Q: What does WC give for rock salt SnS (space group Fm3̄m)?
A: The mean atomic volume is 23.7 Å³/atom.
Experiment gives it a volume of 24.39 Å³/atom (diffraction).

Task: estimate the SCAN+rVV10 result for yttrium gold oxide (YAuO₂) (space group R3̄m).
Answer: mean atomic volume 16.3 Å³/atom

Task: estimate the SOGGA result for InSb-I.
Answer: mean atomic volume 34.3 Å³/atom
When InSb (F-43m) is measured, the volume is 33.98 Å³/atom (diffraction).

Q: What does r2SCAN give for silver rhodium selenide (AgRhSe₂) (space group R3̄m)?
A: The mean atomic volume is 19.4 Å³/atom.